DFT results

In experiments on HgTe (F-43m), the shear modulus is 14.7 GPa, the Young's modulus is 39.4 GPa (290 K, Hill average from single-crystal stiffnesses), the C11 is 54.8 GPa (zincblende, 290 K), the C12 is 38.1 GPa (zincblende, 290 K), the C44 is 21.2 GPa (300 K) and the Poisson's ratio is 0.344 (isotropic average of measured elastic constants). With LDA, we obtain for HgTe (No. 216) an isotropic shear modulus μ (Hill approximation) of 14.80 GPa, an isotropic Young's modulus in the Voigt–Reuss–Hill (VRH) scheme of 40.13 GPa, an elastic stiffness constant C11 of 57.29 GPa, an elastic stiffness constant C12 of 40.82 GPa, an elastic stiffness constant C44 of 21.90 GPa and a Poisson's ratio (Voigt–Reuss–Hill average) of 0.356.
Calculations on LuAg (No. 221) with PBE (remark: without LO-TO splitting) yield a highest phonon wavenumber at q = 0 (without LO–TO splitting) of 103 cm^-1.
Calculations on Zr6NbGeO16 (No. 5) with MACE-MPA-0 (machine-learned potential) yield a volume per atom of 11 Å³/atom.
With PBEsol, we obtain for Mo6PtAl (No. 200) (+2% uniaxial strain along [001]) a volume per atom of 15 Å³/atom.
Calculations on LiAg3O2 (Ibam) (+2% biaxial strain in the (001) plane, other dimensions held) with PBE yield a m_e* of 1.17 m0.
Calculations on Pt2Ni2SiGe3 (No. 6) with PBEsol yield a volume per atom of 15 Å³/atom.
Calculations on HgCd2Te3 (No. 156) with PBE+D3 (remark: doubtful: the gap is so narrow that the bands may be crossed or inverted) yield a calculated smallest direct gap of 0.143 eV.
Calculations on SnPbSi4Ge6 (No. 6) (-4.5% biaxial strain in the (010) plane) with optB88-vdW yield a DOS near E_F (about ±0.4 eV) of 0.078 states/eV per atom, an energy difference ΔE with respect to the unstrained lattice of 43.28 meV per atom and an average in-plane stress (tensile positive) of -6.135 GPa.
Calculations on C (No. 166) (-3% biaxial strain in the (0001) plane) with rev-vdW-DF2 yield a perpendicular strain ε_⊥ along the (0001) normal of -0.805 %.
With HSE06@PBE, we obtain for Li2TaNbO6 (No. 146) (+2% biaxial strain in the (0001) plane) a calculated smallest direct gap of 5.973 eV.
With SevenNet-0+D3(BJ) (machine-learned potential), we obtain for WSSe (No. 156) (+0.8% biaxial strain in the (0001) plane) an energy difference ΔE with respect to the unstrained lattice of 1.873 meV per atom and an average in-plane stress (tensile positive) of 1.974 GPa.
Calculations on GeSi2N4 (No. 6) (-1.2% biaxial strain in the (100) plane) with PBEsol (remark: doubtful) yield a m_e* of 0.86 m0.
With PBEsol, we obtain for RbW2O6 (No. 225) a crystal density of 7.762 g/cm^3, an average nearest-neighbour interatomic distance of 2.033 angstrom, a unit cell dimension a of 7.775 angstrom and an average distance from the Rb site to its 12 nearest neighbors of 2.749 angstrom.
Calculations on Ga3AlO6 (No. 8) (-0.8% biaxial strain in the (100) plane) with GFN1-xTB (tight binding) yield a volume per atom of 11 Å³/atom.
Calculations on ZrMo2N3 (No. 12) with MACE-MPA-0 (machine-learned potential) yield a volume per atom of 11 Å³/atom.
In experiments on NiCO3 (R-3c), the density is 4.3886 g/cm³ (X-ray density). In experiments on NiCO3 (calcite type, R-3c), a = 4.608, c = 14.805 Å. Calculations on NiCO3 (R-3c) (spins ferromagnetic) with PBE yield a unit cell dimension a of 4.635 angstrom, a cell parameter along the c axis of 14.86 angstrom, a crystal density of 4.277 g/cm^3 and an average nearest-neighbour interatomic distance of 1.454 angstrom.